In experiments on AgLaP4O12 (P21/c), the volume is 13.50 Å³/atom (diffraction). Within r²SCAN, monoclinic AgLaP4O12 (P21/c) is found to have a volume of 13.6 A^3/atom.

tetragonal TiCa2O4 (I4/mmm) was studied in r²SCAN, where its frequency of the strongest IR mode equals 45 cm-1, its integrated intensity of the strongest infrared absorption band equals 2831 km/mol, its total infrared intensity equals 10609 km/mol and its highest LO frequency of the IR-active modes equals 824 cm-1.

Within r2SCAN+rVV10, triclinic AuSeO3 (P-1) (temp. 300 K) is found to have a phonon frequency at 50% of cumulative κ_lat (grain size 100 nm) of 53 cm-1 and a phonon frequency at 90% of cumulative κ_lat (grain size 100 nm) of 200 cm-1.

tetragonal Cr3O4 (I41/amd) (temp. 300 K) was studied in r2SCAN+U, where its κ_L,a equals 18 W m⁻¹ K⁻¹, its phonon thermal conductivity along b equals 18 W m⁻¹ K⁻¹ and its lattice part of the thermal conductivity along c equals 16 W m⁻¹ K⁻¹.

Within r2SCAN+rVV10, hexagonal ordered WSe0.5S1.5 (P-6m2) is found to have a combined compliance S11 + S12 (0 K) of 3.44 1/TPa, a 0 K compliance matrix element S13 of -0.72 1/TPa and a 0 K compliance matrix element S33 of 21.4 1/TPa.

monoclinic RhSi (P21/c) was studied in r²SCAN, where its average frequency weighted by the Rh partial VDOS equals 183 cm-1 and its average frequency weighted by the Si partial VDOS equals 313 cm-1.

tetragonal Ca3BN3 (P4/mmm) was studied in HSE06 + SOC, where its σ/τ (undoped, 900 K) equals 0.0022 ×10¹⁸ per Ω m s.

RhNbO4 (I41md) was studied in r²SCAN, where its dominant Raman mode frequency equals 802 cm-1, its percentage share of the strongest Raman line in the spectrum's area equals 34, its scattering efficiency of the most intense Raman band equals 5100 ×10⁻⁹ per cm per sr, its Raman scattering efficiency dS/dΩ summed over all modes equals 15000 ×10⁻⁹ per cm per sr and its average electronic contribution to the dielectric constant equals 8.63.